Calculated properties

1. selenium dioxide (P4₂/mnm, tetragonal): DFT-PBE density 5.059 g/cm3, ⟨dNN⟩ 2.058 Å, lattice constant a 4.806 Å, length of lattice vector c 3.153 Å, ⟨dNN⟩ (Se site, 6-fold coordination) 2.066 Å [experiment: SeO2 (selenolite, P42/mbc): density 4.162 g/cm³]
2. Nb₂O₁₂Pb₂SrZr₂ (R3̄m, rhombohedral): DFT-PBEsol density 6.662 g/cm3, ⟨dNN⟩ 2.123 Å, lattice constant a 5.767 Å, length of lattice vector c 27.58 Å, ⟨dNN⟩ (Pb site, 12-fold coordination) 2.867 Å
3. Mg6S3Se2Te (P4/mmm): DFT-PBE density 3.571 g/cm3, ⟨dNN⟩ 2.662 Å, lattice constant a 3.878 Å, length of lattice vector c 16.32 Å, ⟨dNN⟩ (Mg site, 6-fold coordination) 2.735 Å
4. HfO₄Sn (Pnc2, orthorhombic): DFT-PBEsol density 8.332 g/cm3, ⟨dNN⟩ 2.030 Å, lattice constant a 5.207 Å, b-axis lattice constant 4.860 Å, length of lattice vector c 5.689 Å, ⟨dNN⟩ (Sn site, 5-fold coordination) 2.068 Å
5. La2ZnZr3O10 (I-4m2): DFT-PBE density 5.569 g/cm3, ⟨dNN⟩ 2.108 Å, lattice constant a 4.006 Å, length of lattice vector c 28.88 Å, average distance from the Zr site to its first coordination shell 2.059 Å
6. double perovskite Ba₂NaO₆Re: DFT-PBE density 6.526 g/cm3, ⟨dNN⟩ 2.155 Å, lattice constant a 8.388 Å, ⟨dNN⟩ (Re site, 6-fold coordination) 1.902 Å [experiment: a = 8.296 Å (cubic ordered perovskite)]
7. AlAsLaP (P3m1, trigonal): DFT-PBEsol density 4.040 g/cm3, ⟨dNN⟩ 2.547 Å, lattice constant a 4.143 Å, length of lattice vector c 7.514 Å, ⟨dNN⟩ (La site, 4-fold coordination) 2.836 Å
8. VTiGe2 (Cmmm): DFT-PBE density 6.589 g/cm3, ⟨dNN⟩ 2.569 Å, lattice constant a 3.554 Å, b-axis lattice constant 4.598 Å, length of lattice vector c 7.528 Å, ⟨dNN⟩ (V site, 12-fold coordination) 2.797 Å
9. Hf₂N₃Nb (I4/mmm, tetragonal): DFT-PBEsol density 12.25 g/cm3, ⟨dNN⟩ 2.193 Å, lattice constant a 3.150 Å, length of lattice vector c 13.44 Å, ⟨dNN⟩ (Nb site, 6-fold coordination) 2.248 Å
10. FeMnPd₂ (Pmmm, orthorhombic): DFT-PBE (remark: not the ground state) density 9.284 g/cm3, ⟨dNN⟩ 2.694 Å, lattice constant a 2.809 Å, b-axis lattice constant 3.646 Å, length of lattice vector c 5.651 Å, ⟨dNN⟩ (Pd site, 12-fold coordination) 2.739 Å
11. B2 MgSc: DFT (r2SCAN) density 2.469 g/cm3, ⟨dNN⟩ 3.116 Å, lattice constant a 3.598 Å, ⟨dNN⟩ (Sc site, 8-fold coordination) 3.116 Å [experiment: a = 3.597 Å (experiment quoted from Pearson's Handbook)]
12. TaNb4P5 (P-6m2): DFT-PBE density 7.343 g/cm3, ⟨dNN⟩ 2.544 Å, lattice constant a 3.328 Å, length of lattice vector c 16.68 Å, ⟨dNN⟩ (P site, 6-fold coordination) 2.544 Å
13. ordered Pd₂Si₀.₅Ge₀.₅ (P6̄m2, hexagonal): DFT-PBEsol density 10.24 g/cm3, ⟨dNN⟩ 2.535 Å, lattice constant a 4.209 Å, length of lattice vector c 5.564 Å, average distance from the Pd site to its first coordination shell 2.753 Å
14. ZrTa3Si4 (Pmm2): DFT-PBE density 9.323 g/cm3, ⟨dNN⟩ 2.660 Å, lattice constant a 3.439 Å, b-axis lattice constant 7.896 Å, length of lattice vector c 4.896 Å, ⟨dNN⟩ (Zr site, 10-fold coordination) 2.844 Å
15. indium(I) selenide (I4/mmm, tetragonal): DFT-PBEsol density 5.607 g/cm3, ⟨dNN⟩ 3.110 Å, lattice constant a 5.302 Å, ⟨dNN⟩ (In site, 4-fold coordination) 3.110 Å [experiment: In2Se (phase not stated): density 6.17 g/cm³]
16. Al₃NP₂ (Cmc2₁, orthorhombic): DFT-PBEsol density 2.660 g/cm3, ⟨dNN⟩ 2.067 Å, lattice constant a 10.88 Å, b-axis lattice constant 6.203 Å, length of lattice vector c 5.805 Å, average distance from the Al site to its first coordination shell 1.926 Å